Simulation summary

[r2SCANh] Ta3Ir2PtAl2Sb (No. 119): theoretical smallest direct gap = 0.88 eV, theoretical band-gap energy (incl. SOC) = 0.88 eV, D_calc = 12.86 g/cm3, E_compound − E_competing phases = 4 meV atom⁻¹
[HSE06] W2MoTe6 (No. 8): theoretical smallest direct gap = 1.40 eV, theoretical band-gap energy (incl. SOC) = 1.06 eV
[HSE06] InAl4N5 (No. 4): theoretical smallest direct gap = 4.21 eV, theoretical band-gap energy (incl. SOC) = 4.21 eV, D_calc = 4.33 g/cm3, E_compound − E_competing phases = 33 meV atom⁻¹ [experimental value: Al0.8In0.2N (alloy, P63mc): band gap 4.44 eV (film, in the basal plane, 300 K, spectroscopic ellipsometry), band gap 4.24 eV (film, along c, 300 K, spectroscopic ellipsometry)]
[HSE06] CuAl2O3(OH) (No. 31): theoretical smallest direct gap = 4.16 eV
[r2SCAN] CdPoO3 (R3c): theoretical smallest direct gap = 3.11 eV
[HSE06] AgCdBeAlS4 (No. 7): theoretical smallest direct gap = 3.37 eV
[HSE06] α-PbO2-type GeO2 (Pbcn): theoretical smallest direct gap = 4.07 eV, theoretical band-gap energy (incl. SOC) = 4.07 eV [experimental value: GeO2 (rutile, P42/mnm): band gap 4.68 eV (10 K, optical absorption), band gap 4.68 eV]
[HSE06+D3] CsGaAl2As2Te2 (No. 119): theoretical smallest direct gap = 1.91 eV, theoretical band-gap energy (incl. SOC) = 1.72 eV, D_calc = 4.91 g/cm3, E_compound − E_competing phases = 36 meV atom⁻¹
[HSEsol] LaTaO4 (Pna21): theoretical smallest direct gap = 4.95 eV, D_calc = 7.95 g/cm3, E_compound − E_competing phases = -52 meV atom⁻¹
[HSE06] AlCrF6 (R-3): theoretical smallest direct gap = 5.63 eV
[HSE06] NiSnO3 (Ibca): theoretical smallest direct gap = 3.03 eV, D_calc = 6.62 g/cm3, E_compound − E_competing phases = 26 meV atom⁻¹
[HSEsol] Ba3MgGeAs4 (No. 5): theoretical smallest direct gap = 1.16 eV, D_calc = 4.95 g/cm3, E_compound − E_competing phases = 50 meV atom⁻¹
[HSE06] sodium indate (No. 166): theoretical smallest direct gap = 3.67 eV, theoretical band-gap energy (incl. SOC) = 3.59 eV [experimental value: band gap 3.9 eV (rhombohedral delafossite, powder, diffuse reflectance spectroscopy), optical gap 3.85 eV (from a Tauc plot, at an unstated temperature, by diffuse reflectance, on a powder)]
[r2SCAN] Ba4Al6O12(O2) (R3m): theoretical smallest direct gap = 3.51 eV
[HSE06] MgCdTe2 (No. 122): theoretical smallest direct gap = 2.45 eV, theoretical band-gap energy (incl. SOC) = 2.16 eV
[HSE06] Ge4Se3S (No. 31): theoretical smallest direct gap = 1.19 eV
[HSE06] BaCa4Te5 (C2/m): theoretical smallest direct gap = 2.78 eV, theoretical band-gap energy (incl. SOC) = 1.92 eV
[HSE06] Al3O3(PO4) (No. 5): theoretical smallest direct gap = 6.37 eV
[r2SCAN] Mg2Cd15Si6B2O32 (P-1): theoretical smallest direct gap = 1.95 eV
[HSE06] zinc-blende GaSb (F-43m): theoretical smallest direct gap = 0.86 eV, theoretical band-gap energy (incl. SOC) = 0.62 eV [experimental value: band gap 0.81 eV (zincblende, 4 K), band gap 0.67 eV (direct)]
[HSEsol] calcium pyrotantalate (No. 227): theoretical smallest direct gap = 3.86 eV, D_calc = 6.62 g/cm3, E_compound − E_competing phases = 17 meV atom⁻¹
[r2SCAN+rVV10] Li2Mg2Hg3Al2S9 (P1): theoretical smallest direct gap = 2.27 eV
[HSE06] samarium pyrogermanate (No. 92) (remark: 4f levels left out): theoretical smallest direct gap = 5.64 eV, theoretical band-gap energy (incl. SOC) = 5.62 eV
[HSE06] Ho2CrO6 (No. 15) (remark: 4f levels left out): theoretical smallest direct gap = 3.05 eV